Computed values

Crystal, Symmetry, Case, Functional, Remark, Volume per atom [A^3/atom], expt.
HfSnO4, Cmmm, -, GGA-PBEsol, -, 12.3, -
TiTa2NbO8, No. 65, -, MACE-MPA-0 (machine-learned potential), -, 11.8, -
SiO2, Ima2, -3.6% biaxial strain in the (001) plane, Tersoff (force field), -, 18.0, unstrained SiO2 (P3221): volume = 12.56 Å³/atom (diffraction)
LaSc2LuO6, No. 146, -, GGA-PBEsol, -, 12.8, -
barium aluminum tantalate, No. 225, -, GGA-PBEsol, -, 12.6, -
YAlO3, Imma, -, r²SCAN, -, 10.1, YAlO3 (P63/mmc): volume = 12.34 Å³/atom (diffraction)
InGa2PAs2, P3m1, -, PET-OMat-S (machine-learned potential), -, 24.7, -
Pb2STe, P4/nmm, at 3 GPa, CHGNet 0.3.0 (machine-learned potential), -, 29.4, -
SrPdCoBi2, P21/m, -, GGA-PBE, -, 24.9, -
MgSnPbBr6, No. 149, at 6 GPa, LDA, -, 26.8, -
Ni5Cu3In4, No. 156, +1% uniaxial strain along [0001], GGA-PBEsol, -, 13.8, -
LiH2OCl, Cmcm, -, GGA-PBEsol, -, 10.7, "volume = 11.26 Å³/atom (173 K, diffraction)"
Ga-jadeite (NaGaSi2O6), -, +2.25% uniaxial strain along [010], PET-OMat-S+D3(BJ) (machine-learned potential), -, 10.7, "unstrained NaGaSi2O6 (C2/c): volume = 10.42 Å³/atom (235 K, diffraction)"
MnCo3, R-3m, -0.5% biaxial strain in the (0001) plane, SevenNet-0 (machine-learned potential), -, 10.2, -
tetragonal hafnium oxide, -, -, PET-MAD-S 1.6+D3(BJ) (machine-learned potential), -, 11.0, HfO2 (P21/c): volume = 11.53 Å³/atom (diffraction)
Si, Pm-3m, -, revPBE, -, 16.4, "Si (Fd-3m): volume = 20.02 Å³/atom (298 K, diffraction)"
HfV6Al6, No. 191, -, GGA-PBE, -, 15.8, -
W4PBr, No. 99, -, rev-vdW-DF2, -, 17.6, -
NiTi2, No. 225, -, GGA-PBE, -, 16.7, NiTi2 (Fd-3m): volume = 14.94 Å³/atom (diffraction)
ordered W0.5Mo0.5SSe, No. 187, -3% biaxial strain in the (0001) plane, PBE+D3(BJ), -, 17.6, -
ScCu2InO4, No. 164, -, GGA-PBEsol, -, 13.0, -
TiPtSi2, No. 11, +2.25% biaxial strain in the (001) plane, PET-MAD-S 1.6 (machine-learned potential), doubtful: it relaxed to a cell whose proportions differ from the given one's by over 8%, 16.6, -
InCu3O2, No. 3, +3.6% biaxial strain in the (001) plane, GGA-PBE, -, 16.3, -
In2GaSbAs2, No. 44, -, revPBE, -, 30.9, -
TaTiRu2Co2, No. 44, -, PET-OMat-S (machine-learned potential), -, 13.9, -
In5Al3N8, P1, -, r²SCAN, -, 13.4, -
21R-silicon carbide, -, -0.8% biaxial strain in the (0001) plane, Vashishta (force field), -, 10.2, unstrained SiC (P3m1): volume = 10.33 Å³/atom (diffraction)
SrCuTiO4, No. 107, -, GGA-PBE, -, 12.0, -
PbSn5O6, No. 99, -, rev-vdW-DF2, -, 18.4, -
rocksalt titanium nitride, No. 225, +0.75% biaxial strain in the (001) plane, MEAM (force field), -, 9.7, unstrained TiN (Fm-3m): volume = 9.51 Å³/atom (diffraction)
LiBeAs, No. 129, +2.25% biaxial strain in the (110) plane, PBEsol+D3(BJ), -, 13.9, unstrained LiBeAs (P4/nmm): volume = 14.57 Å³/atom (diffraction)
B20 iron monosilicide, -, -3% uniaxial strain along [111], GGA-PBEsol, -, 10.5, -